Computed values

1. YbAl3 (P63/mmc): r2SCAN theoretical Eg 0.00 eV; vs expt.: YbAl3 (Pm-3m): band gap 0 eV (a metal, no gap)
2. Pb4MgO5 (lead magnesium oxide) (I-4, no. 82): r2SCAN+rVV10 mean atomic volume 18.2 Å^3/atom
3. Mg3Zn16AlO(OH)20F19(001) surface (P1, no. 1): r2SCAN surface energy 0.74 J m-2
4. Sc4Hf3O12 (scandium hafnium oxide) (P-1, no. 2): r2SCAN ρ_calc 6.83 g/cc, decomposition energy ΔEd (compound minus competing phases) 16 meV atom⁻¹, cohesive energy (E_coh) 7.46 eV per atom
5. Sc3SbS6 (P-3, no. 147): r2SCAN+rVV10 ρ_calc 3.30 g/cc, decomposition energy ΔEd (compound minus competing phases) 75 meV atom⁻¹, cohesive energy (E_coh) 5.04 eV per atom
6. Ti3O (P6222), (10-13) surface: r2SCAN E_vac − EF 3.90 eV
7. CuHg2Be2InTe6 (C2, no. 5), H_i: r2SCAN+rVV10, against HSE06's band edges donor level below the CBM 0.86 eV, defect acceptor level above the valence band edge 0.64 eV, distance of the deepest charge transition level from the closer band edge 0.64 eV, ΔE_form(H_i, q = +1) at the VBM 1.17 eV
8. NiIr2Sn3 intermetallic (Cmmm, no. 65): r2SCAN formation energy from the elements -0.21 eV per atom
9. Ti8O7 (titanium oxide) (P1, no. 1): a learned potential, on a structure that the potential relaxed and DFT didn't V_MLIP (MLIP-relaxed geometry, not DFT-relaxed) 11.66 Å^3/atom, MLFF formation energy E_form of the MLFF-optimised structure without DFT re-optimisation -2.373 eV per atom, machine-learned force field energy above the hull of competing phases (MLFF-optimised geometry, not optimised by DFT) 227 meV atom⁻¹
10. NbSe (I41md): r2SCAN+rVV10 mean atomic volume 17.7 Å^3/atom
11. RaHfN2 (P4/nmm), (001) surface: band alignment in G0W0 (on r2SCAN's bands) ionization energy (G0W0) 2.36 eV, G0W0 electron affinity of the most stable surface 0.15 eV
12. La3NbO7 (lanthanum niobium oxide) (Pnma, no. 62): HSE06 theoretical Eg (direct) 4.48 eV
13. HgZn3O4 (I-4m2): r2SCAN+rVV10 net magnetization 0.00 μB/atom
14. MgSnTaS6 (magnesium tin tantalum sulfide) (P312, no. 149), (10-11)-oriented surface: r2SCAN (remark: perhaps lowered by a distortion) surface energy 0.10 J m-2
15. WFeIr2 intermetallic (Cmcm, no. 63), neutral V_Ir, Ir-rich: r2SCAN formation energy E_f 2.94 eV
16. scandium oxyfluoride (Pmmn, no. 59): r2SCAN+rVV10 ρ_calc 3.86 g/cc, cohesive energy (E_coh) 6.72 eV per atom
17. Fe2NiAl3 intermetallic (Pmmm, no. 47): r2SCAN mean atomic volume 12.4 Å^3/atom
18. 2H-tungsten diselenide (P6_3/mmc, no. 194): HSE06 theoretical Eg (direct) 1.94 eV; vs expt.: smallest direct gap 1.69 eV (0 K, reflectance of the A exciton)
19. AcTcGe3 (Pm-3n), (111) surface: r2SCAN surface energy 1.17 J m-2
20. Ag13Zn2 intermetallic (P-1, no. 2): r2SCAN formation energy from the elements 0.03 eV per atom
21. RbLi6(BO3)2F (Pnma, no. 62): DD-RSH-CAM with spin-orbit coupling theoretical bandgap difference (lowest direct − fundamental, DD-RSH-CAM) 0.13 eV
22. HgMnTe3O12 (P2): r2SCAN+U mean atomic volume 13.6 Å^3/atom
23. MgBe3Te4 (magnesium beryllium telluride) (I-42m, no. 121): r2SCAN shear modulus μ 30 GPa, Young's modulus E 75 GPa
24. Ba3Ta4O12 (Im-3m): r2SCAN shear modulus μ 121 GPa, Young's modulus E 302 GPa